{"compound": "ZrRh8Sb2", "space_group": "Immm", "system": "(001) surface plane, 18.2 Å film", "method": "HSEsol", "WF [eV]": 5.00}
{"compound": "Pd6Cu5Ge", "space_group": "Cmmm", "method": "PBEsol", "remark": "without LO-TO splitting", "maximum zone-center phonon frequency (no LO-TO splitting) [cm^-1]": 241}
{"compound": "Mg2Ac4Ni2O11N", "space_group": "Pm", "system": "far pair", "method": "CAM-B3LYP", "remark": "doubtful: it includes the strain energy of another functional's geometry", "energy of the pair relative to the two isolated defects [eV]": -2.018}
{"compound": "YNbSi", "space_group": "P4/nmm", "system": "(100) surface, 13.9 Å film", "method": "HSE06", "remark": "doubtful: it includes the strain energy of another functional's geometry", "surface energy [J m⁻²]": 1.90}
{"compound": "Cs2KRhF6", "space_group": "Fm-3m", "system": "(110) surface plane, 9.6 Å film", "method": "r2SCAN", "E_vac − E_CBM [eV]": 2.71}
{"compound": "Ba3Zn2Ge4", "system": "(110) film, about 8 Å thick (on the ordered crystal's own axes)", "method": "HSE12s", "remark": "doubtful: this k-mesh is coarse for a metal", "WF [eV]": 3.01}
{"compound": "In6TeS2Se3", "space_group": "P3m1", "method": "PET-OMat-S+D3(BJ) (machine-learned potential)", "formation enthalpy [eV atom⁻¹]": -0.47}
{"compound": "MgCd3SeSTe2", "space_group": "Cm", "method": "B3PW91", "theoretical Eg [eV]": 2.00}
{"compound": "Ti5In6", "space_group": "Immm", "system": "(001) surface plane, 13.2 Å film", "method": "r2SCAN+D3(BJ)", "theoretical Eg [eV]": 0.00}
{"compound": "Mn3ReO6", "space_group": "P21/c", "system": "(010) surface, 5.2 Å film", "method": "PBEsol", "remark": "not the ground state", "WF [eV]": 4.68}
{"compound": "BaCu3InS4", "space_group": "Ama2", "system": "bismuth atom occupying a sulfur lattice site (Bi(S)) (site 1 of 3), 1 in 16", "method": "r2SCAN", "remark": "doubtful: the result may have an error that comes from the set-up or the analysis", "mean distance between the dopant and its 3 nearest neighbours [angstrom]": 2.648}
{"compound": "Ga4PAs3", "space_group": "Cm", "measured": "Ga4PAs3 (alloy, F-43m): band gap 1.72 eV (film, photoluminescence)", "method": "PBEsol", "theoretical maximum bandgap in the neighbourhood of the Fermi energy [eV]": 0.703, "theoretical HOMO-LUMO gap [eV]": 0.703}